Q: What does Stillinger-Weber (force field) give for monoclinic ordered Cd0.25Zn0.75Se (space group Pm)?
A: The volume is 23.9 Å³/atom.

Q: What does PET-OMat-S (machine-learned potential) give for orthorhombic HfVO4 (space group Cmmm) (ε_[001] = +1.5%, uniaxial)?
A: The volume is 11.6 Å³/atom.

Task: estimate the PBEsol result for rhombohedral NaTiNBr (space group R3m) (+1% equibiaxial strain in (11-20)).
Answer: volume 16.1 Å³/atom

Q: What does PET-OMAD-S (machine-learned potential) give for monoclinic CuAl3 (space group C2/m)?
A: The volume is 14.7 Å³/atom.

Q: What does MACE-MPA-0 (machine-learned potential) give for bixbyite In2O3?
A: The volume is 13.7 Å³/atom.
As measured, In2O3 (Ia-3) has a volume of 12.94 Å³/atom (diffraction).

Q: What does EAM (force field) give for L12 TiNi3 (space group Pm-3m)?
A: The volume is 12.2 Å³/atom.
In experiments on TiNi3 (P63/mmc), the volume is 11.67 Å³/atom (diffraction).

Task: estimate the r²SCAN+SOC result for ThCu2Pb2 (space group P4/nmm).
Answer: volume 22.1 Å³/atom

Q: What does PBE+U give for Li2CoO2F (space group P-3m1)?
A: The volume is 8.2 Å³/atom.

Q: What does revPBE give for Sn2ZrTiO6 (space group P4mm)?
A: The volume is 15.0 Å³/atom.

Task: estimate the r2SCAN result for trigonal GaSc2N3 (space group P3m1).
Answer: volume 12.6 Å³/atom

Task: estimate the MACE-MPA-0+D3(BJ) (machine-learned potential) result for HfSSe (space group P3m1) (P3m1 order with 50% unlike pairs).
Answer: volume 22.7 Å³/atom

Task: estimate the PET-OMat-S (machine-learned potential) result for orthorhombic ordered In0.5Al0.5P0.5Sb0.5 (space group Pmm2) (+2% equibiaxial strain in (001)).
Answer: volume 28.5 Å³/atom